Crystal, Space group, System, Functional, Mean atomic volume [Å³/atom], lab value
nickel tungsten boride NiW3B4, Cm, -, DFT (r2SCAN), 10.0, -
LaPtSb, P63mc, -, N12, 24.1, -
radium strontium calcium bromide Ra2SrCaBr8, C2/m, +3% uniaxial strain along [010], HISS, 36.4, -
NaCaHgSb, F-43m, -, r²SCAN+rVV10, 26.6, -
Pb2Au2LiNaTe4, P2, -1% uniaxial strain along [100], hybrid DFT (HSE06), 31.1, -
hexagonal cadmium selenide, -, -0.5% biaxial strain in the (10-10) plane, BEEF-vdW, 30.5, unstrained CdSe (P63mc): volume = 28.05 Å³/atom (diffraction)
Ba2Ca2Au4As3P, Cm, -, DFT (r2SCAN), 24.4, -
calcium lead tin telluride CaPb2SnTe4, P4/mmm, -2.4% biaxial strain in the (001) plane, TPSS, 32.5, -
sodium rhodium sulfide NaRhS2, P-3m1, -1% uniaxial strain along [11-20], DFT (PBEsol), 17.5, -
BaAgSb, P63/mmc, -, DFT (PBEsol), 30.3, volume = 30.99 Å³/atom (diffraction)
lithium silver gallium sulfide LiAgGa2S4, I-42m, -, DFT (PBEsol), 20.2, -
MoCo intermetallic, P4/mmm, -, r²SCAN+rVV10, 12.6, -
Si6GeCSn4, C2, -, PET-MAD-S 1.6 (machine-learned potential), 22.7, -
HfSnGe2O8, I-4, -, PET-MAD-S 1.6 (machine-learned potential), 10.3, -
HgRhNiIn intermetallic, F-43m, -, r²SCAN+rVV10, 15.7, -
Ca2LiAsO, P4/mmm, -, rMS-RPBEl, 18.7, -